DFT results

Formula  Symmetry  System  Theory  Remark  Result  measured
cadmium nickel titanium telluride CdNiTiTe₄  -  point defect Cd_{Te}⁰ (next to 3 Ni and 3 Ti) in a sheet, 28-atom supercell, elemental reference states  DFT (PBE)  -  E_form 1.03 eV  -
MoB4  Immm  (110) surface, 7.6 Å film  DFT (PBEsol)  -  mean nearest-neighbour (NN) spacing 1.823 Å; extent of the slab's atomic coordinates along the surface normal 5.622 Å; shortest interatomic distance 1.677 Å  -
Y2In2Al3GaO12  R3  -  HSE06@PBE  -  calculated bandgap energy 4.88 eV  -
NiO  R-3m  -  DFT (PBEsol)  -  maximum local spin moment 1.261 Bohr magnetons  ordered moment = 2 μB (rhombohedral, for Ni, neutron diffraction)
rhombohedral YOF  R-3m  (0001) surface, 18.8 Å film  DFT (PBEsol)  -  calculated bandgap energy 4.66 eV  bulk YOF (R-3m): band gap = 7.2 eV (powder)
calcium copper oxide Ca₂CuO₃  #71  -  DFT-LDA  -  V/N 11.8 A^3/atom  volume = 12.56 Å³/atom (diffraction)
GeSb₂S₂Te₂  #160  sheet, thickness 1 layer  HSE03  doubtful  ionization potential (IP) 6.54 eV  -
Ru-Al compound Ru₂Al₃  #139  (001) surface plane, film 21.4 angstroms in thickness  DFT (PBEsol)  -  E_vac − E_F 3.32 eV  -
tungsten nitride WN  -  (11-20) film, approximately 7 Å thick, with Mo on the outermost W sites  DFT-LDA  -  E_vac − E_F 4.58 eV  -
sodium gold telluride NaAuTe  #194  (11-20) surface plane, film 4.7 angstroms in thickness  PBE+D4  -  ionization potential (IP) 3.50 eV  -
Ag-Cu-Sn compound AgCu₅Sn₂  #25  point defect Li_{Ag}, 1 of 4 replaced  r2SCAN meta-GGA  -  energy of substitution -0.82 eV  -
ordered W₀.₂₅Mo₀.₇₅Se₀.₅Te₁.₅  #156  point defect Fe_{W}, 1 of 4 replaced  rVV10  -  lattice parameter a 3.541 Å; c lattice constant 27.87 Å; doped-site bond distance d_avg, averaged over the 6 nearest neighbours 2.633 Å; ΔV_atom/V_atom 0.034 %  -
HfVS4  P2/m  sheet, 2 layers  PBE+D3(BJ)  -  E_vac − E_F 5.86 eV  -
chalcopyrite MgGeP₂  -  -  DFT (PBE)  doubtful: it includes the strain energy of another functional's geometry  formation energy -0.33 eV atom⁻¹  -
WSeTe  #6  -  r2SCAN+D3(BJ)  -  avg. interlayer spacing 6.904 Å  -
ScAl2P3  P-6m2  (11-20) surface, 3.6 Å film  DFT (PBEsol)  -  mean nearest-neighbour (NN) spacing 2.402 Å; extent of the slab's atomic coordinates along the surface normal 2.648 Å; shortest interatomic distance 2.363 Å  -